{"compound": "C2N4TeS", "space_group": "P21/m", "method": "r2SCAN+D4", "average volume per atom [A^3/atom]": 16}
{"compound": "Ba₂Fe₂O₅", "space_group": "C2/c", "method": "r²SCAN", "E_form [eV atom⁻¹]": -2.3}
{"compound": "As₂SiZn", "space_group": "Pna2₁", "method": "r²SCAN", "average volume per atom [A^3/atom]": 21}
{"compound": "rhombohedral Sb₂Te₃", "method": "HSE", "computed min. direct gap [eV]": 0.58}
{"compound": "Cs₂I₆KY", "space_group": "Fm3̄m", "method": "HSE", "computed min. direct gap [eV]": 4.33}
{"compound": "Al₉Sc₅Si₄", "space_group": "C2/m", "method": "GGA-PBE", "theoretical density [g cm⁻³]": 3.09, "decomposition energy (negative if stable) [meV atom⁻¹]": 13, "cohesive energy (E_coh) [eV atom⁻¹]": 4.36, "density of states at the Fermi level [per eV per atom]": 0.35}
{"compound": "ScCr2N3", "space_group": "P-3m1", "method": "r2SCAN+rVV10", "average volume per atom [A^3/atom]": 10}
{"compound": "KMnO4", "space_group": "I41/a", "method": "r2SCAN+rVV10", "shear modulus of elasticity [GPa]": 9, "Young modulus [GPa]": 24}
{"compound": "KMgP", "space_group": "P4/nmm", "method": "HSEsol", "average volume per atom [A^3/atom]": 24}
{"compound": "IScTe", "space_group": "Pmmn", "method": "r2SCAN+D4", "theoretical density [g cm⁻³]": 4.85, "decomposition energy (negative if stable) [meV atom⁻¹]": 5}
{"compound": "CdIn₂Se₄", "space_group": "I4̄2m", "method": "HSE", "computed min. direct gap [eV]": 1.66, "experimental value": "CdIn2Se4 (α, P-42m): smallest direct gap = 1.73 eV (absorption edge)"}
{"compound": "N₂O₄", "space_group": "P2₁/c", "method": "r2SCAN+rVV10", "average volume per atom [A^3/atom]": 12, "experimental value": "volume = 13.54 Å³/atom (228 K, diffraction)"}